* MnSe (F-43m), spins ferromagnetic: DFT (LDA) formation energy per atom 0.11 eV/atom [lab value: MnSe (α, Fm-3m): formation enthalpy = -177.9 kJ/mol (298.15 K, evaluated from high-temperature and solubility data)]
* fergusonite LaNbO₄: CHGNet 0.3.0 (machine-learned potential) V/N 14.4 Å3/atom [lab value: volume = 13.95 Å³/atom (diffraction)]
* RbNaPtI₆ (F-43m): DFT-PBEsol (remark: without LO-TO splitting) highest Γ-point phonon frequency 187 cm-1
* ordered Sn₀.₅Ge₀.₅O (P4/nmm): DFT (LDA) theoretical energy band gap 0.51 eV
* NaTaS₃ (Cc), 2 GPa: DFT-PBEsol theoretical energy band gap 0.15 eV
* ordered Ga₀.₁₂₅Al₀.₈₇₅ (Cmmm), uniaxially strained by -2% along [010]: DFT-PBEsol length of lattice vector b 11.14 angstrom, crystal density 3.301 g/cm³
* Mn3NiN (Pm-3m), -1.5% uniaxial strain along [001]: DFT-PBEsol DOS spin polarization near EF 6.21 %, highest spin magnetic moment among all atomic sites 1.838 μB, E(ε) − E(0) 2.230 meV per atom, uniaxial stress (+ tensile, − compressive) -4.003 GPa
* GaBP2 (P3m1), -0.5% biaxial strain in the (0001) plane: DFT-PBEsol E(ε) − E(0) 0.666 meV per atom, mean in-plane stress (negative in compression) -1.348 GPa